With MACE-MPA-0 (machine-learned potential), we obtain for Rh2FeTi3 in P4/mmm a lowest optical phonon frequency at Γ (imaginary shown as negative) of 64.56 cm⁻¹. As measured, WCaO4 (I41/a) has a formation enthalpy of -1645 kJ/mol (298 K, Barin's thermochemical tables). Calculations on WCaO4 in I41/a with HSE06 yield a formation energy of -2.67 eV/atom. With r²SCAN, we obtain for AuCa2AsO6 in C2/m (remark: doubtful) a CBM effective mass of 3.04 mₑ. Calculations on Bi4Te4SO in P2/m with LDA (remark: doubtful: the gap is so narrow that the bands may be crossed or inverted) yield a computed band-gap energy of 0.11 eV. Calculations on a neutral Pt vacancy defect (site 3 of 3) in PdPt5 in P4/mmm (Pt-rich limit, 24-atom supercell) with PBEsol yield an energy of formation of 1.06 eV. With HSE06, we obtain for Ti substituting for Zr (5-fold site) in Zr4N3 in P-1 (1 in 16) an electronic density of states near the Fermi level (within about 0.4 eV) of 0.315 states/eV per atom. With r²SCAN, we obtain for the (100) facet of SnGe5 in Cmc21 (hydrogen-terminated film, 12.3 Å thick) a computed band-gap energy of 1.08 eV. Calculations on the (11-20) facet of Au2Ca2PSb in P3m1 (6.7 Å thick layer) with HSE12s (remark: doubtful: this k-mesh is coarse for a metal) yield a valence band maximum below the vacuum level of 4.65 eV. Calculations on YRh6Si4 in P-6m2 with optB86b-vdW yield an electronic density of states near the Fermi level (within about 0.4 eV) of 0.377 states/eV per atom. With HSE06, we obtain for the (10-10) surface of CdSn3Se4 in R-3m (3.6 Å film) a computed min. direct gap of 0.542 eV. Calculations on an Al substitutional on Cu in CuRaB2O5 in C2 (20% Al-doped) with HSE06 (remark: doubtful: the cell's symmetry or starting geometry may have kept it from a lower structure) yield a computed largest Eg near the Fermi energy of 2.550 eV. With r2SCAN+SOC, we obtain for a nanosheet of Ta2PtS4Se2 in C2/m (1 ML) (remark: doubtful: it includes the strain energy of another functional's geometry) a formation energy of -0.92 eV/atom.